DFT results

- NaSeO4 in P-1: HSE06 hybrid DFT D_calc 3.149 g/cm³, average distance from each atom to its closest neighbor 1.714 angstrom, a 5.111 angstrom, b 5.861 angstrom, c 6.271 angstrom, average Se-site bond length (3 nearest neighbors) 1.615 angstrom
- tin iron hydride SnFeH in Pmma: PBEsol+SOC calculated E_g 0.0 eV
- NbCr8 intermetallic in I4/mmm: PET-OMat-S (machine-learned potential) mean atomic volume 12 Å³ per atom
- Ag2CaSiS4 in Pmn21: SevenNet-0 (machine-learned potential) mean atomic volume 24 Å³ per atom
- Pd2Sn3 intermetallic in P63/mmc: BLYP (remark: doubtful: it includes the strain energy of another functional's geometry) E_f -0.2 eV/atom
- Co2Al2Pb intermetallic in P-3m1: LAK mean density of states in a window of roughly ±0.2 eV centred on E_F 0.690 states/eV per atom
- europium zinc hydride Eu2ZnH6 in P-3m1: DFT (PBEsol) D_calc 6.838 g/cm³, average distance from each atom to its closest neighbor 1.963 angstrom, a 5.090 angstrom, c 4.063 angstrom, average Zn-site bond length (6 nearest neighbors) 1.829 angstrom
- ordered Ag2FeSnSe3.5S0.5 in Pm, pressurized to 4 GPa: PBEsol+SOC calculated E_g 0.0 eV
- 4H-Ge: MACE-MPA-0 (machine-learned potential) mean atomic volume 24 Å³ per atom; vs measured: Ge (Fd-3m): volume = 22.64 Å³/atom (298 K, diffraction)
- Ir2CoAl4 intermetallic in P4/mmm: DFT (PBEsol) net magnetic moment μ 0.1 Bohr magnetons per atom
- ZrMnRhGe in F-43m: r2SCAN meta-GGA E_f -0.4 eV/atom
- C28H22O2S4 in P21/c, pressurized to 4 GPa: r2SCAN+D3(BJ) (remark: without LO-TO splitting) highest Γ-point phonon frequency 3270 cm-1